Computed values

PET-OMat-S (machine-learned potential) predicts that perovskite gadolinium scandate (+0.8% uniaxial strain along [010]) has an energy relative to the unstrained cell of 0.417 meV/atom and a uniaxial stress, positive in tension of 1.251 GPa.

DFT-PBE gives a 2D form of boron nitride (BN) a calculated smallest direct gap of 4.681 eV.

When unstrained HgBr2 (Cmc21) is measured, the band gap is 3.6 eV. HSE06@PBE predicts that mercuric bromide (HgBr$_2$) (space group P4$_2$/nmc) (-2% biaxial strain in the (001) plane) has a calculated smallest direct gap of 2.436 eV.

DFT-PBE gives Ni$_3$Sn$_2$Sb$_2$ (space group C2/m) (-1% biaxial strain in the (100) plane) a density of states within about 0.2 eV of the Fermi level of 0.422 states/eV per atom.

DFT-PBEsol predicts that BaPbTi$_2$O$_6$ (space group I4mm) has a hole mass (harmonic mean over directions) of 0.863 m_e.

When BP (F-43m) is measured, the volume is 11.68 Å³/atom (diffraction). DFT (LDA) predicts that boron phosphide (BP) (space group Fmm2) has a volume of 15.9 Å³ per atom.

DFT-r2SCAN predicts that Ba3LaPb2 (space group Immm) has a volume of 43.7 Å³ per atom.

MACE-MPA-0 (machine-learned potential) predicts that Ru$_3$IrO$_8$ (space group Cmmm) has a bulk modulus of 241 GPa.

DFT-PBEsol gives GePbCSn (space group P3m1) a density of 7.746 g/cm³, a mean distance to the nearest neighbour of 2.361 Å, a lattice constant a of 3.481 Å, a lattice constant c of 8.387 Å and a mean distance from the Pb site to its first shell of neighbours of 2.400 Å.

DFT-r2SCAN predicts that ZrPtS$_4$ (space group P2/m) has a calculated band gap of 0.77 eV.

PET-OMat-S (machine-learned potential) gives CrMn$_2$ScN (space group P4/mmm) a bulk modulus of 149 GPa.

DFT-PBE predicts that Nb$_4$Ag (space group I4/mmm) (remark: doubtful: it includes the strain energy of another functional's geometry) has an energy of formation of 0.19 eV per atom.

PET-OMat-S (machine-learned potential) predicts that ordered Zn$_{0.25}$Hg$_{0.75}$Te (space group P$\bar{4}$3m) has a volume of 35.0 Å³ per atom.

DFT-PBE predicts that Pt$_3$NiGeSi$_3$ (space group Pm) (at 12 GPa) has a lattice constant a of 5.478 Å, a lattice constant b of 3.498 Å, a lattice constant c of 5.878 Å, a density of 11.81 g/cm³, a mean distance to the nearest neighbour of 2.364 Å and a shortest distance from Ge to its first shell of neighbours of 2.398 Å.

HSE06@PBE gives RbNaCO$_3$ (space group P3m1) (-1.5% uniaxial strain along [0001]) a calculated band gap of 4.77 eV.

Experiment gives Zr0.5Ti0.5O2 (orthorhombic, Pbcn) a density of 5.15 g/cm³ (theoretical density from unit cell). DFT-PBEsol predicts that ordered Zr$_{0.5}$Ti$_{0.5}$O$_2$ (space group Cmmm) has a lattice constant a of 6.641 Å, a lattice constant b of 6.707 Å, a lattice constant c of 3.108 Å, a density of 4.873 g/cm³ and a mean distance to the nearest neighbour of 1.986 Å.

SevenNet-l3i5 (machine-learned potential) gives LuYO$_3$ (space group P3m1) a volume of 13.3 Å³ per atom.

PET-MAD-S 1.6 (machine-learned potential) predicts that TaNb$_2$ZrN$_4$ (space group R3m) has a shear modulus (Hill average) of 99.15 GPa, a Young's modulus (Hill average) of 261.2 GPa, an elastic constant C11 of 357.9 GPa, an elastic constant C12 of 160.3 GPa, an elastic constant C13 of 190.7 GPa and an elastic constant C33 of 346.0 GPa.

DFT-PBEsol gives chalcopyrite zinc silicon arsenide (-1% biaxial strain in the (100) plane) a lowest optical phonon at the zone centre (negative if imaginary) of 68.43 cm⁻¹.

DFT-PBEsol predicts that Mg$_2$CdZnS$_4$ (space group R$\bar{3}$m) has a bulk modulus of 84 GPa.

MS2 predicts that BaCaTi2O6 (space group R3m) has a calculated band gap of 2.64 eV.

DFT (LDA) gives ordered W$_{0.25}$Mo$_{0.75}$N (space group Imm2) (-2.4% uniaxial strain along [001]) a longest distance from Mo to its first shell of neighbours of 2.184 Å and a mean transverse strain of 0.580 %.

Experimentally, HfMn6Sn6 (P6/mmm) has an ordered moment of 2.18 μB (powder, for Mn, 2 K, neutron diffraction). WC gives HfMn6Sn6 (space group P6/mmm) a density of states within about 0.4 eV of the Fermi level of 0.557 states/eV per atom, a spin polarisation near the Fermi level of -4.11 % and a largest spin moment on one atom of 2.345 μB.

Experimentally, Rb2Pd3Se4 (orthorhombic Fddd, layered kagome) has a = 11.075, b = 27.094, c = 6.355 Å (powder XRD, on the paper's own axes). DFT-PBEsol predicts that Rb2Pd3Se4 (space group Fddd) (+1.5% biaxial strain in the (001) plane) has a lattice constant a of 6.444 Å, a lattice constant b of 11.24 Å, a lattice constant c of 26.53 Å, a density of 5.571 g/cm³, a mean distance to the nearest neighbour of 2.707 Å and a shortest distance from Se to its first shell of neighbours of 2.458 Å.

EAM (force field) predicts that theta-Al$_2$Cu (space group I4/mcm) has an energy relative to the C2/m structure of 96.63 meV/atom.

PBE+D3 predicts that ordered ZnSe$_{0.5}$Te$_{0.5}$ (space group P3m1) has an elastic constant C13 of 29.86 GPa, an elastic constant C33 of 97.57 GPa, an elastic constant C44 of 17.47 GPa, a Poisson's ratio (Hill average) of 0.319, a longitudinal speed of sound in a polycrystal of 3.828 km/s and a transverse speed of sound in a polycrystal of 1.975 km/s.

In experiments on unstrained Ta5Si3 (hexagonal, P63/mcm), the band gap is 0 eV (metallic, no gap). r2SCAN+rVV10 predicts that γ-pentatantalum trisilicide (+2% biaxial strain in the (0001) plane, other dimensions held) has a calculated band gap of 0.00 eV.

MACE-MPA-0 (machine-learned potential) gives a sheet of Pd5AlI2 (+0.75% uniaxial strain in its plane, at right angles to a shortest lattice vector) an energy relative to the unstrained cell of 0.259 meV/atom and a uniaxial stress, positive in tension of 0.524 N/m.

DFT (LDA) predicts that SbBN2 (space group Cmm2) (remark: doubtful: it includes the strain energy of another functional's geometry) has an energy of formation of 0.14 eV per atom.

r2SCAN+D3(BJ)-ATM predicts that SrCaTi$_2$O$_6$ (space group I$\bar{4}$2m) (-3.6% biaxial strain in the (001) plane, other dimensions held) has a lowest optical phonon at the zone centre (negative if imaginary) of 83.86 cm⁻¹, a mean electronic relative permittivity of 5.598, a long-wavelength refractive index (mean over directions) of 2.366 and a birefringence (extraordinary less ordinary index) of -0.020.

PET-MAD-S 1.6 (machine-learned potential) predicts that silver sulfide bromide (Ag$_3$SBr) (space group R3) has a lowest optical phonon at the zone centre (negative if imaginary) of 33.31 cm⁻¹.

DFT-r2SCAN gives a 2D form of lead chloride (PbCl$_2$) a mean electron mass of 0.43 electron masses.